Simulation summary

| crystal | symmetry | functional | volume per atom [Å³ per atom] | experiment |
|---|---|---|---|---|
| AuCu3 | R-3m | DFT-PBEsol | 13.1 | AuCu3 (Pm-3m): volume = 13.08 Å³/atom (diffraction) |
| alpha-germanium monotelluride | - | MACE-MPA-0 (machine-learned potential) | 28.6 | GeTe (Fm-3m): volume = 26.81 Å³/atom (diffraction) |
| CdZnSSe | P3m1 | PET-OMat-S (machine-learned potential) | 24.9 | - |
| InAuS3 | Cc | DFT-PBEsol | 23.2 | - |
| niobium metal | - | DFT-PBE | 18.1 | volume = 18.07 Å³/atom (diffraction) |
| bismuth-I | - | PBE+D4 | 34.5 | volume = 35.38 Å³/atom (diffraction) |
| SnPbSi4C5Ge | Pm | DFT-PBE | 14.3 | - |
| ordered In0.5Ga0.5Sb | P3m1 | DFT-PBE | 33.2 | - |
| tungsten sulfoselenide | C2/m | PBE+D3(BJ) | 18.7 | - |
| ordered Na0.5Li0.5Ti2O4 | F-43m | SevenNet-l3i5 (machine-learned potential) | 11.4 | - |
| Na2ThF6 | P-62m | DFT-r2SCAN | 13.0 | - |
| ordered Ba0.5Sr1.5ZrSnO6 | I4mm | MACE-MPA-0 (machine-learned potential) | 14.5 | - |
| HfTaNbC3 | Imm2 | r2SCAN+D3(BJ) | 11.4 | - |
| ordered PtS0.4Se1.6 | C2/m | PBE+D3(BJ) | 19.4 | - |
| sodium tantalum oxide | R3c | WC | 11.9 | NaTaO3 (Pnma): volume = 11.74 Å³/atom (diffraction) |
| Cd2Mg3ZnO6 | Cm | RPBE | 14.3 | - |
| TiWAl4 | Fdd2 | DFT-PBEsol | 18.3 | - |
| InGa2Sb2Bi | P3m1 | DFT-PBEsol | 31.6 | - |
| LaIn3 | Pm-3m | SevenNet-l3i5 (machine-learned potential) | 27.6 | - |
| Ti3O2 | R-3c | MACE-MPA-0 (machine-learned potential) | 11.2 | - |
| NiPd3AgCuIn2 | Pm | DFT-PBEsol | 15.1 | - |
| bismuth telluride chloride | P63mc | PBE+D3(BJ) | 32.2 | - |
| Cs2RbI3 | I4/mmm | DFT-PBEsol | 53.5 | - |
| Sc3InO6 | Pc | DFT-r2SCAN | 11.7 | - |
| Si2GeC | P3m1 | PET-MAD-S 1.6 (machine-learned potential) | 15.1 | - |
| cobalt antimony sulfide | P213 | PET-OMat-S+D3(BJ) (machine-learned potential) | 16.0 | CoSbS (Pmn21): volume = 17.15 Å³/atom (diffraction) |
| Co2NiAl | I4/mmm | DFT-PBEsol | 10.9 | - |
| ordered W0.75Mo0.25S1.75Te0.25 | Cm | r2SCAN+D3(BJ) | 19.1 | - |
| indium(III) arsenide | Cmc21 | GFN1-xTB (tight binding) | 28.1 | InAs (F-43m): volume = 27.79 Å³/atom (diffraction) |
| Sr2HfZrN4 | C2/m | PET-OMAD-S (machine-learned potential) | 14.1 | - |
| ordered Sc0.5Al0.5N | P3m1 | PET-OMAD-S (machine-learned potential) | 12.3 | - |
| ordered BiSbSe1.5Te1.5 | Cm | PET-OMAD-S+D3(BJ) (machine-learned potential) | 28.1 | - |